First-principles data

magnesium aluminum boride (MgAlB4) (P6/mmm) by r2SCAN => unit-cell edge length a 3.030 angstrom, length of lattice vector c 6.699 angstrom [experiment: a = 3.052, c = 6.711 Å (powder XRD)]
MgZnSiO4 (Pmc21) by r2SCAN => unit-cell edge length a 2.794 angstrom, b 4.964 angstrom, length of lattice vector c 9.096 angstrom
wurtzite CdSe (P63mc), C atom occupying a Se lattice site (C(Se)), 1/18 substitution by r2SCAN => unit-cell edge length a 4.283 angstrom, length of lattice vector c 7.082 angstrom, average distance from the dopant site to its 4 nearest neighbors 2.305 angstrom, relative variation of the volume per atom -2.581 %
indium gallium phosphide (InGa2P3) (P2), Si atom occupying a P lattice site (Si(P)) (next to 3 Ga and 1 In), 1/12 substitution by r2SCAN => unit-cell edge length a 5.586 angstrom, b 5.612 angstrom, length of lattice vector c 8.924 angstrom, average distance from the dopant site to its 4 nearest neighbors 2.436 angstrom, relative variation of the volume per atom 0.660 %
Ba5Ge2Bi (Fmmm) by r2SCAN => unit-cell edge length a 12.56 angstrom, b 12.57 angstrom, length of lattice vector c 16.29 angstrom
magnesium mercury telluride (MgHgTe2) (C2/c) by r2SCAN => unit-cell edge length a 7.552 angstrom, b 5.017 angstrom, length of lattice vector c 14.16 angstrom
In5GaS8 (I-4) by r2SCAN => unit-cell edge length a 9.114 angstrom, length of lattice vector c 7.887 angstrom
titanium tantalum selenide (TiTaSe4) (P-1) by r2SCAN+rVV10 => unit-cell edge length a 3.521 angstrom, b 6.111 angstrom, length of lattice vector c 7.124 angstrom, calculated density 6.786 g cm⁻³, mean NN distance 2.567 angstrom, mean nearest-neighbour (NN) distance of titanium for a coordination number of 6 2.565 angstrom
Hf3ZrSe4Te4 (P3m1) by r2SCAN+D3(BJ) => unit-cell edge length a 3.853 angstrom, length of lattice vector c 26.03 angstrom
barium platinum phosphide (BaPtP2) (P2/m) by r2SCAN => unit-cell edge length a 4.581 angstrom, b 3.920 angstrom, length of lattice vector c 5.283 angstrom
GeSi5C5Sn (P2), P atom occupying a Si lattice site (P(Si)) (next to 4 C), 1/10 substitution by r2SCAN => unit-cell edge length a 4.690 angstrom, b 4.681 angstrom, length of lattice vector c 7.254 angstrom, average distance from the dopant site to its 4 nearest neighbors 1.843 angstrom, relative variation of the volume per atom -0.849 %
Ti4W intermetallic (P21/m) by r2SCAN => unit-cell edge length a 5.212 angstrom, b 4.603 angstrom, length of lattice vector c 7.148 angstrom, calculated density 7.411 g cm⁻³, mean NN distance 2.625 angstrom, conventional-cell β 101.3 degrees
zirconium telluride (Zr5Te6) (P-3m1), Sc atom occupying a Zr lattice site (Sc(Zr)) (site 4 of 4), 1/15 substitution by r2SCAN => unit-cell edge length a 11.86 angstrom, length of lattice vector c 7.118 angstrom, average distance from the dopant site to its 11 nearest neighbors 3.290 angstrom, relative variation of the volume per atom 0.236 %
CaLa2Pt2 intermetallic (P4/mbm) by r2SCAN => unit-cell edge length a 8.040 angstrom, length of lattice vector c 4.107 angstrom
uranium vanadium oxide (UV2O6) (P-31m), In atom occupying a vanadium lattice site (In(V)), 1/6 substitution by PBEsol => unit-cell edge length a 5.009 angstrom, length of lattice vector c 4.776 angstrom, average distance from the dopant site to its 6 nearest neighbors 2.136 angstrom, relative variation of the volume per atom 2.672 %
SiC2N4 (Pn-3m), Mo atom occupying a Si lattice site (Mo(Si)), 1/8 substitution by r2SCAN => unit-cell edge length a 6.708 angstrom, average distance from the dopant site to its 4 nearest neighbors 1.919 angstrom, relative variation of the volume per atom 3.026 %
SnGe4Si (Pm), Pb atom occupying a Sn lattice site (Pb(Sn)) (next to 3 Ge and 1 Si), 1/4 substitution by r2SCAN => unit-cell edge length a 7.117 angstrom, b 4.093 angstrom, length of lattice vector c 10.05 angstrom, average distance from the dopant site to its 4 nearest neighbors 2.643 angstrom, relative variation of the volume per atom 0.790 %
Ta2PdS6 (C2/m), Si substituting for S (site 3 of 3), 1 in 18 by r2SCAN+D3(BJ) => unit-cell edge length a 11.85 angstrom, b 3.237 angstrom, length of lattice vector c 10.10 angstrom, average distance from the dopant site to its 3 nearest neighbors 2.402 angstrom, relative variation of the volume per atom 0.828 %
scandium iridium boride (Sc2Ir6B) (Fm-3m), Y atom occupying a Sc lattice site (Y(Sc)), 1/8 substitution by r2SCAN => unit-cell edge length a 8.036 angstrom, average distance from the dopant site to its 12 nearest neighbors 2.885 angstrom, relative variation of the volume per atom 0.926 %
Zr3CAs (Cmcm) by r2SCAN => unit-cell edge length a 3.516 angstrom, b 11.19 angstrom, length of lattice vector c 8.781 angstrom, calculated density 6.931 g cm⁻³, mean NN distance 2.400 angstrom, separation of the closest pair of atoms 2.295 angstrom
yttrium platinum boride (YPt6B2) (P-31m) by r2SCAN => unit-cell edge length a 5.548 angstrom, length of lattice vector c 5.521 angstrom
RhCo2Al4 (R-3m) by r2SCAN => unit-cell edge length a 4.070 angstrom, length of lattice vector c 19.46 angstrom
Ca3N (P63/mcm), C substituting for N, 1 in 6 by r2SCAN => unit-cell edge length a 6.623 angstrom, length of lattice vector c 6.330 angstrom, average distance from the dopant site to its 6 nearest neighbors 2.457 angstrom, relative variation of the volume per atom 1.815 %
Pd12AgSn3 intermetallic (P4/mmm), Pb atom occupying a Sn lattice site (Pb(Sn)) (site 1 of 2), 1/6 substitution by r2SCAN => unit-cell edge length a 4.021 angstrom, length of lattice vector c 15.83 angstrom, average distance from the dopant site to its 12 nearest neighbors 2.864 angstrom, relative variation of the volume per atom 0.661 %